When La$_{2}$TaNbO$_{8}$ (space group P2) is calculated with DFT (PBEsol), the ρ$_{calc}$ is 6.957 g/cm^3, the mean nearest-neighbor separation is 2.000 Å, the lattice constant a is 5.289 Å, the lattice parameter b is 5.663 Å, the lattice parameter c is 5.455 Å and the ∠(a, c) of the conventional cell is 96.79 deg.
We ran DFT (PBE) on a Mo-on-W substitution in IrWO$_{5}$ (space group Amm2) (1 in every 4 substituted) and found that its density of states within about 0.4 eV of the Fermi energy is 0.308 states/eV per atom.
We ran DFT (PBEsol) on the (11-20) AuCuSn$_{2}$ surface (space group P-6m2) (film thickness 10.6 Å) and found that its mean nearest-neighbor separation is 2.603 Å, its film thickness measured between the outermost atomic centers is 8.522 Å and its minimum interatomic distance is 2.424 Å.
We ran WC on the (10-10) wurtzite cadmium(II) selenide surface (space group P6$_{3}$mc) (film thickness 14.9 Å) and found that its E$_{surf}$ is 0.34 J m-2.
When In$_{2}$AlSb$_{3}$ (space group I-4m2) is calculated with PET-OMat-S (machine-learned potential), the volume is 34.3 Å³/atom.
We ran DFT (PBEsol) on MoPt2Si3 (space group Pmc21) and found that its lattice constant a is 3.481 Å, its lattice parameter b is 9.153 Å and its lattice parameter c is 5.477 Å. In the lab, it shows a = 3.484, b = 9.151, c = 5.482 Å (293 K, diffraction, on the paper's own axes).
We ran DFT (LDA) on the (110) MgCuSn surface (space group F-43m) (film thickness 10.9 Å) and found that its vacuum work function is 4.44 eV.
When the (010) In$_{2}$Te$_{2}$S surface (space group Cm) (film thickness 4.3 Å) is calculated with DFT (PBE), the calculated smallest valence-to-conduction band gap at the same k-point is 1.742 eV.
When a neutral Ba vacancy (site 2 of 2) in Ba3CaRu2O9 (space group P-3m1) (30-atom cell, from the pure elements) is calculated with DFT (r2SCAN) (remark: doubtful: it includes the strain energy of another functional's geometry), the defect formation enthalpy ΔH$_{f}$ is 7.42 eV.
When the (110) surface of AlSb (aluminium antimonide) (space group F-43m) (film thickness 10.9 Å) is calculated with DFT (PBE), the calculated band-gap energy is 0.50 eV. Measurements on bulk AlSb (F-43m) find a band gap of 1.6 eV.
We ran DFT (PBEsol) on MgZn$_{3}$O$_{4}$ (space group P3m1) and found that its lattice constant a is 3.251 Å and its lattice parameter c is 10.37 Å.
When Mg$_{4}$Cd$_{3}$O$_{7}$ (space group C2/m) is calculated with DFT (PBEsol) (remark: doubtful: it includes the strain energy of another functional's geometry), the ΔE$_{f}$ is -2.00 eV atom⁻¹.
When a Sn-on-Ge substitution in ScGaGeSiO$_{7}$ (space group P1) (1 in every 4 substituted) is calculated with hybrid DFT (HSE06), the calculated widest gap in the density of states around E$_{F}$ is 5.254 eV and the calculated highest occupied to lowest unoccupied eigenvalue gap is 5.254 eV.
We ran vdW-DF-cx on VSe$_{2}$ (vanadium(IV) selenide) (space group P-3m1) and found that its magnetic moment per atom is 0.13 μB/atom.
When Bi$_{2}$Sb$_{2}$SSe$_{5}$ (space group Pm) is calculated with PBE+D3 (remark: doubtful: the gap is so narrow that the bands may be inverted), the directionally averaged hole effective mass (harmonic mean) is 0.278 m_0.
We ran LAK on the (110) Cd$_{3}$SSe$_{2}$ surface (space group Cmc2$_{1}$) (film thickness 8.5 Å) (remark: doubtful: it includes the strain energy of another functional's geometry) and found that its E$_{surf}$ is 0.40 J m-2.